DFT results

BLYP run on HoIr (space group Pm-3m, No. 221) finished: volume = 20.8 Å³ per atom; vs experiment: volume 19.36 Å³/atom (diffraction)